HgMg3Te4 (Amm2) (-1% uniaxial strain along [001]) was studied in r2SCAN, where its energy relative to the unstrained structure equals 0.235 meV atom⁻¹ and its uniaxial stress (tension positive) equals -0.216 GPa.
Within r2SCAN, BaYF5 (P4/mmm) (-2.25% biaxial strain in the (001) plane, other dimensions held) is found to have an average nearest-neighbor distance ⟨dNN⟩ of 2.377 Å, a shortest F nearest-neighbour distance of 2.261 Å and a longest center-to-vertex distance in the F coordination polyhedron of 2.798 Å.
Within PBEsol, Ag2SiS3 (Cc) (-3% uniaxial strain along [010]) is found to have an atomic volume of 20.3 Å^3/atom.
full-Heusler YPd2Sn was studied in r2SCAN, where its atomic volume equals 19.2 Å^3/atom. In the lab, YPd2Sn (Fm-3m) shows a volume of 18.96 Å³/atom (diffraction).
Within HSE06, LaInS2 (R-3m) is found to have a calculated band gap Eg of 2.17 eV.
Within PBEsol, ScZrV2As2 (I4mm) is found to have a bulk modulus of 152 GPa.
Within PET-OMAD-S (machine-learned potential), CsPSSe2 (Immm) (+1.6% uniaxial strain along [100]) is found to have an atomic volume of 32.1 Å^3/atom.
In4NP3 (R3m) (+2% biaxial strain in the (0001) plane) was studied in r2SCAN, where its strain along the (0001) plane normal equals -1.174 %.